First-principles data

[PBEsol] Y3ThP8 (Pm): average distance from Th to its 9 nearest neighbors = 2.932 Å, average distance from Y to its 9 nearest neighbors = 2.878 Å
[LDA] PbSn4SeTe4 (Fmm2), Bi substituting for Te (site 2 of 4), 1 in 12 (remark: doubtful): net μ_spin per cell = 0.005 μB, maximum spin magnetic moment on a single atom = 0.002 μB
[HSE06@PBE] (1 0 0)-oriented ordered PbS0.5Se0.5 surface (P4/nmm), 4.3 Å thick: calculated band gap = 2.24 eV; vs experiment: bulk PbS0.5Se0.5 (alloy, Fm-3m): band gap = 0.33 eV (300 K)
[r2SCAN] Bi2Cl5F (I4/mmm): electron band mass = 0.19 m₀
[PBE] TiSiO4 (I41md) (remark: without LO-TO splitting): maximum zone-center phonon frequency (no LO-TO splitting) = 849 cm-1
[vdW-DF-cx] BiSbSe2Te (C2/m), ultrathin sheet, 2 layers thick: electron affinity = 4.85 eV
[LDA] (0 1 0)-oriented ordered Al0.5Ga0.5As surface (Cm), 7.9 Å thick: average nearest-neighbor distance = 2.410 Å, distance between the top and bottom atomic planes of the slab = 6.425 Å, minimum nearest-neighbour distance = 2.390 Å
[PBE] (1 0 0)-oriented TiCu surface (Pnma), 10.4 Å thick: vacuum work function = 3.46 eV